DFT results

With HSE06, we obtain for tetragonal Sc$_{3}$In$_{2}$N$_{5}$ (I4/mmm) a theoretical smallest direct gap of 1.447 eV. Calculations on trigonal LuYO$_{3}$ (P3m1) (keeping the LaYO$_{3}$ lattice) with r2SCAN yield a theoretical smallest direct gap of 4.172 eV. Calculations on BaSrTi2O6 (P4/mmm) with PBEsol yield a lattice constant a of 5.576 Å, a lattice constant c of 3.937 Å, a density of 5.652 g/cm³, a mean distance to the nearest neighbour of 2.131 Å, a shortest distance from O to its first shell of neighbours of 1.969 Å and a longest distance from O to its first shell of neighbours of 1.972 Å. With LDA, we obtain for K2MnCoF6 (P4/mmm) (+2.4% uniaxial strain along [100]) (remark: not the ground state) a density of states within about 0.2 eV of the Fermi level of 0.562 states/eV per atom, a spin polarisation near the Fermi level of -69.64 % and a largest spin moment on one atom of 4.412 μB. Calculations on 3R-CuInO$_{2}$ with optB88-vdW yield a volume of 14.4 Å³ per atom. Experiment gives it a volume of 13.60 Å³/atom (diffraction). Calculations on hexagonal Ca$_{2}$Cd$_{2}$AlAs (P$\bar{6}$) ((0001) biaxial strain, ε$_{∥}$ = +1%, ε$_{⊥}$ = 0) with PBEsol yield a theoretical band gap of 0.00 eV. With PBEsol, we obtain for tetragonal La$_{2}$CH$_{2}$ (I$\bar{4}$m2) (at a pressure of 4 GPa) a volume of 22.3 Å³ per atom. With Buckingham (force field), we obtain for anatase TiO2 (I41/amd) (-1% biaxial strain in the (001) plane) a volume of 11.2 Å³ per atom. Measurements on unstrained TiO2 (I41/amd) find a volume of 11.17 Å³/atom (diffraction). With r2SCAN, we obtain for VWO5 (Pmn21) (+2.4% biaxial strain in the (001) plane, other dimensions held) a largest spin moment on one atom of 0.968 μB, an energy relative to the unstrained cell of 12.44 meV/atom and a mean in-plane stress, positive in tension of 6.359 GPa. Calculations on Sc3Hf2N3O4 (Immm) with SevenNet-l3i5 (machine-learned potential) yield a lowest optical phonon at the zone centre (negative if imaginary) of -314.6 cm⁻¹. Calculations on tetragonal InScN$_{2}$ (P4/mmm) with PBEsol yield a density of 6.537 g/cm³, a mean distance to the nearest neighbour of 2.276 Å, a lattice constant a of 3.219 Å, a lattice constant c of 4.604 Å and a mean distance from the In site to its 6 nearest neighbours of 2.285 Å. With PBE, we obtain for Mo3Fe3SnGe (Pm) a net magnetic moment of 0.81 μB per atom. Calculations on AgCu2Al (R3m) (at 6 GPa) with SCAN yield a density of states within about 0.2 eV of the Fermi level of 0.254 states/eV per atom. Calculations on orthorhombic Ga$_{2}$AlAs$_{3}$ (Imm2) (ε_[010] = +3%, uniaxial) with PBEsol yield an energy relative to the unstrained cell of 6.397 meV/atom and a uniaxial stress, positive in tension of 2.981 GPa. With PBEsol, we obtain for rhombohedral InGaZnO$_{4}$ (R3m) ((0001) biaxial strain, ε = -1%) a mean electron effective mass of 0.19 electron masses. Experimentally, unstrained InGaZnO4 (amorphous) has an electron mass of 0.34 m_e. Calculations on Ru4CoPtNi2 (P4/mmm) with PBEsol yield a net magnetic moment of 0.31 μB per atom.